Calculations on ZnCd3O4 (No. 47) with MACE-MPA-0 (machine-learned potential) (remark: without LO-TO splitting) yield a top zone-centre optical mode of 445 cm⁻¹.
With PET-MAD-S 1.6 (machine-learned potential), we obtain for In2AlGaS4 (No. 121) a lowest Γ-point phonon frequency excluding acoustic modes (imaginary reported as negative) of -54.66 cm⁻¹.
Calculations on Y2ZrN3 (No. 164) (at a pressure of 8 GPa) with r2SCAN+D3(BJ) yield a mean atomic volume of 13.0 Å³/atom.
Calculations on rubidium dichloroiodide (No. 194) with HSE06 hybrid DFT yield a formation energy from the elements of -1.20 eV atom⁻¹. In experiments on RbICl2 (Pnma), the formation enthalpy is -491.3 kJ/mol (powder, reaction calorimetry with aqueous silver nitrate).
With optB86b-vdW, we obtain for TiRh7 (Fm-3m) a mean atomic volume of 13.8 Å³/atom.
With HSE06 hybrid DFT, we obtain for Sr2AgAuO4 (No. 12) ((100) in-plane biaxial strain of +0.5%) a lowest Γ-point phonon frequency excluding acoustic modes (imaginary reported as negative) of 62.43 cm⁻¹.
With SCAN+rVV10, we obtain for LaCoAs (No. 109) a magnetization M of 0.33 μ_B/atom.
With PBEsol+SOC, we obtain for FeIn2Si (No. 194) a mean density of states in a window of roughly ±0.2 eV centred on EF of 0.564 states/eV per atom, a largest single-site spin moment (m_max) of 0.980 Bohr magnetons and a maximum absolute site-resolved orbital moment m_orb of 0.018 Bohr magnetons.
With DFT (PBEsol), we obtain for Heusler TiRu2Al (Fm-3m) a mean atomic volume of 13.7 Å³/atom.
Calculations on Cu2CdSiSe4 (No. 121) with LC-ωPBE yield a lowest Γ-point phonon frequency excluding acoustic modes (imaginary reported as negative) of 52.32 cm⁻¹.
Calculations on MgInAlO4 (No. 160) (+2% uniaxial deformation along [0001]) with r2SCAN meta-GGA yield a mean atomic volume of 11.2 Å³/atom.
With DFT (PBEsol), we obtain for SnB2TiS6 (No. 148) (remark: doubtful: the gap is so narrow that the bands may be inverted) a directionally averaged hole effective mass (harmonic mean) of 0.373 m₀.
Calculations on Ba4Ca3ScSb4 (I-42m) with r2SCAN meta-GGA yield a B0 of 31 GPa.
Calculations on K2Li3I5 (No. 12) (+1.8% shear deformation between [001] and [010]) with DFT (PBEsol) yield a theoretical energy band gap of 3.86 eV.
With MGGAC, we obtain for YIn2ScN4 (No. 6) a theoretical smallest direct gap of 1.711 eV.
With MS1, we obtain for Ag2SrI4 (C2/m) a theoretical smallest direct gap of 2.910 eV.